Computed values

## BaHf2O6Sn in P4/mmm
GGA-PBE results
remark: doubtful
harmonic average of the effective mass of holes over crystal directions: 1.431 m0

## ordered ReS0.5Se1.5, sheet, at the lattice parameters of W2SSe3
LDA results
remark: doubtful
WF: 4.54 eV

## InNa3Se2 in Pmmm
LDA results
volume: 29.2 Å³ per atom

## ordered MoS0.25Se1.25Te0.5 in P3m1, ordered P3m1 structure with 12% unlike-atom pairs
GGA-PBEsol results
remark: doubtful: the gap is so narrow that the bands may be inverted
electron effective mass m*: 0.61 m0

## hexagonal close-packed Ru, P = 8 GPa
GGA-PBEsol results
lattice parameter a: 2.669 Å
c-axis lattice parameter: 4.223 Å
crystal density: 12.88 g/cm³
mean NN distance: 2.614 Å
shortest Ru nearest-neighbour distance: 2.614 Å
maximum distance from Ru to its first-shell neighbors: 2.669 Å
expt.: Ru (close-packed hexagonal, P63/mmc) at ambient pressure: a = 2.706 Å (298 K); Ru (hexagonal, P63/mmc) at ambient pressure: density = 12.41 g/cm³ (293 K)

## HfPd5 in F-43m
PET-OMat-S (machine-learned potential) results
remark: without LO-TO splitting
ω_max(Γ): 337 1/cm

## alpha′-CoFe
GGA-PBEsol results
E_f: -0.05 eV atom⁻¹

## ordered Si0.5Ge0.5 in P3m1, ε_biax = +3% in the (11-20) plane, all other strains zero
GFN1-xTB (tight binding) results
E_strain: 21.06 meV per atom
avg. in-plane stress (+ = tension): 4.410 GPa

## ordered Ga0.75Al0.25N in Cm, +2% isotropic strain within the (001) plane
GFN1-xTB (tight binding) results
volume: 13.1 Å³ per atom

## ordered CdS0.5Se0.5 in P3m1
PBEsol0 results
calculated Eg (direct): 2.248 eV

## ordered In0.5Al0.5Sb in P-4m2
WC results
calculated energy band gap: 0.49 eV

## H4SnN2F2 in C2/m
r²SCAN+D3(BJ) results
volume: 9.2 Å³ per atom
expt.: volume = 9.46 Å³/atom (293 K, diffraction)

## perovskite CaMnO3 in Pnma
PBE+U results
remark: not the ground state
net magnetic moment μ: 0.60 μB per atom

## Bi2Se3, sheet
GGA-PBE results
electron affinity: 4.54 eV

## wurtzite InN in P63mc, at 4.5 GPa
PET-MAD-S 1.6 (machine-learned potential) results
lowest q = 0 optical phonon frequency ν_opt (minus sign if imaginary): 85.52 1/cm

## MnFe7N2 in P4/mmm
SevenNet-l3i5 (machine-learned potential) results
lowest q = 0 optical phonon frequency ν_opt (minus sign if imaginary): -62.59 1/cm